Computed values

Compound & Space group & Case & Theory & Remark & Result & experimental value \\
\hline
cesium lanthanum titanium sulfide CsLaTi$_{2}$S$_{6}$ & P$\bar{6}$m2 & at 1.5 gigapascals & PET-OMat-S (machine-learned potential) & - & volume 21.8 Å³ per atom & - \\
ordered Mg$_{2}$Ge$_{0.5}$Si$_{0.5}$O$_{4}$ & P3m1 & uniaxial strain ∥ [0001]: +1.6% & DFT-PBEsol & - & hole mass (harmonic mean over directions) 3.843 m_e; energy relative to the unstrained cell 2.446 meV/atom; uniaxial stress, positive in tension 4.801 GPa & - \\
zirconium tin platinum sulfide Zr$_{2}$SnPtS$_{8}$ & C2/m & ε$_{biax}$ = +2.4% in the (100) plane & PET-OMAD-S (machine-learned potential) & - & energy relative to the unstrained cell 5.585 meV/atom; mean in-plane stress, positive in tension 1.678 GPa & - \\
strontium aluminum hafnium oxide SrAl$_{2}$HfO$_{6}$ & P4/mmm & - & DFT-PBE & - & calculated smallest direct gap 2.846 eV & - \\
MnTiO3 & R3c & - & mBJ & - & largest spin moment on one atom 4.374 μB & ordered moment = 3.9 μB (for Mn, at 2 K, by neutron diffraction) \\
NaCl-type LaSe & - & - & DFT-PBE & - & elastic constant C44 17.19 GPa & - \\
La3AlO6 & Cm & - & DFT-r2SCAN & - & hole mass (harmonic mean over directions) 2.252 m_e & - \\
platinum nickel silicide PtNiSi$_{2}$ & Pmc2$_{1}$ & at 10 gigapascals & PET-OMAD-S (machine-learned potential) & - & volume 12.7 Å³ per atom & - \\
Ni$_{2}$NH & P$\bar{4}$m2 & at 8 gigapascals & PET-MAD-S 1.6 (machine-learned potential) & - & volume 8.0 Å³ per atom & - \\
alpha-Si$_{3}$N$_{4}$ & P31c & ε$_{biax}$ = +0.5% in the (0001) plane & PBE+D3(BJ) & - & hole mass (harmonic mean over directions) 1.412 m_e & - \\
InGa4P5 & R3m & at 0.5 GPa & DFT-PBEsol & - & lattice constant a 3.897 Å; lattice constant c 47.92 Å; density 4.336 g/cm³; mean distance to the nearest neighbour 2.363 Å; shortest distance from P to its first shell of neighbours 2.338 Å; longest distance from P to its first shell of neighbours 2.531 Å & - \\
ordered In$_{0.5}$Al$_{0.5}$As$_{0.25}$Sb$_{0.75}$ & Imm2 & - & DFT-r2SCAN & - & density of states within about 0.2 eV of the Fermi level 0.437 states/eV per atom & - \\
Ni-Cu-Sn compound Ni$_{3}$Cu$_{3}$Sn$_{2}$ & Pmm2 & ε$_{biax}$ = +3% in the (100) plane & PET-OMat-S (machine-learned potential) & - & volume 14.0 Å³ per atom & - \\
In2GaAl2P5 & Cm & - & mBJ & doubtful & mean electron mass 0.20 electron masses & - \\
ordered Ga$_{0.25}$Al$_{0.75}$N & P$\bar{4}$3m & - & revTPSS & - & hole mass (harmonic mean over directions) 0.992 m_e & - \\
Fe2CoPd & Cmmm & - & MACE-MPA-0 (machine-learned potential) & - & bulk modulus 153 GPa & - \\